Calculations on GaGeO₃ [P3̄1m] with AFQMC on the volume (with the RPA's size correction and r2SCAN's curve) yield an AFQMC bulk modulus of 138 GPa and an AFQMC equilibrium volume of 12.42 Å³ per atom.
Calculations on SrO₂ [Immm] with AFQMC on the volume (with the RPA's size correction) yield an AFQMC bulk modulus of 76 GPa, an AFQMC equilibrium volume of 15.20 Å³ per atom and an auxiliary-field quantum Monte Carlo correction to the volume of 0.1 %. Experimentally, SrO2 (I4/mmm) has a volume of 13.76 Å³/atom (diffraction).
Calculations on Ca₂ScSbO₆ [P2₁/c] with AFQMC on the volume (with the RPA's size correction) yield an AFQMC bulk modulus of 167 GPa, an AFQMC equilibrium volume of 12.13 Å³ per atom and an auxiliary-field quantum Monte Carlo correction to the volume of -0.3 %.
With AFQMC on the volume (with the RPA's size correction), we obtain for chalcopyrite CdGeAs₂ [I4̄2d] an AFQMC bulk modulus of 68 GPa, an AFQMC equilibrium volume of 24.89 Å³ per atom and an auxiliary-field quantum Monte Carlo correction to the volume of -0.1 %. Experimentally, it has a bulk modulus of 70 GPa.